orthorhombic ordered Zr₀.₂₅Ti₀.₇₅O₂ [Cmmm]
functional: rigid-ion Morse (force field)
remark: without LO-TO splitting
top optical phonon: 918 cm-1

rhombohedral As₂B₃GaN₂ [R3m]
functional: PET-OMat-S (machine-learned potential)
remark: without LO-TO splitting
top optical phonon: 926 cm-1

orthorhombic ordered Ta₀.₅Nb₀.₅P [Imm2], biaxially strained by +0.8% in the (001) plane
functional: PBE
remark: without LO-TO splitting
top optical phonon: 388 cm-1

orthorhombic phosphorus [Cmce], biaxially strained by -0.5% in the (010) plane
functional: LDA
remark: without LO-TO splitting
top optical phonon: 449 cm-1
lab value: unstrained P (orthorhombic A17 black phosphorus, Cmce): highest zone-centre phonon = 467 cm⁻¹ (Raman)

orthorhombic GeO₈SiW₂ [Pmmm]
functional: PET-OMAD-S (machine-learned potential)
remark: without LO-TO splitting
top optical phonon: 838 cm-1

trigonal KNaSi₇ [P3m1]
functional: PET-OMat-S (machine-learned potential)
remark: without LO-TO splitting
top optical phonon: 351 cm-1

hexagonal Al₅Nb [P6₃22]
functional: PBE
remark: without LO-TO splitting
top optical phonon: 358 cm-1

TiSi [Cmmm], -2.4% uniaxial strain along [001], other dimensions held
functional: PBE
remark: without LO-TO splitting
top optical phonon: 378 cm-1